Computed values

In experiments on CdCr2O4 (Fd-3m), a = 8.567 Å (spinel). Within r2SCAN, spinel CdCr2O4 (space group Fd-3m) is found to have an a-axis length of 8.610 Å.
Experiment gives YTaO4 (P2/c) a = 5.11, c = 5.292 Å (XRD, on the paper's own axes). Within HSE06, M'-type YTaO4 is found to have an a-axis length of 5.110 Å, a unit-cell edge length b of 5.477 Å, a lattice parameter c of 5.291 Å and an angle between the a and c axes of 96.49 °.
In experiments on Pt2Al3 (P-3m1), a = 4.207, c = 5.173 Å (Ni2Al3 type, powder XRD with LaB6 standard). Within PBE0, Pt2Al3 (space group P-3m1) is found to have an a-axis length of 4.224 Å and a lattice parameter c of 5.153 Å.
When ZrAu2 (I4/mmm) is measured, a = 3.544, c = 8.732 Å (MoSi2 type). Within LAK, ZrAu2 intermetallic (space group I4/mmm) is found to have an a-axis length of 3.628 Å and a lattice parameter c of 9.025 Å.
In the lab, AsI3 (R-3) shows a = 7.208 Å (BiI3 type). Within revPBE, AsI3 (space group R-3) (remark: it relaxed far from the starting structure) is found to have an a-axis length of 9.067 Å and a lattice parameter c of 31.995 Å.
As measured, K2Ca(CO3)2 (R-3m) has a = 5.38, c = 18.12 Å (X-ray diffraction). Within PBE+D3, buetschliite (K2Ca(CO3)2) is found to have an a-axis length of 5.404 Å and a lattice parameter c of 18.083 Å.
Measurements on La2O2Te (I4/mmm) find a = 4.123, c = 13.096 Å (X-ray diffraction). Within PBE, La2O2Te (space group I4/mmm) is found to have an a-axis length of 4.138 Å and a lattice parameter c of 13.211 Å.
In the lab, AlVTe2O8 (P21/c) shows a = 7.935 Å (298 K, X-ray diffraction, on the paper's own axes). AlVTe2O8 (space group P21/c) was studied in LDA, where its a-axis length equals 7.625 Å, its unit-cell edge length b equals 4.767 Å, its lattice parameter c equals 17.279 Å and its angle between the a and c axes equals 113.57 °.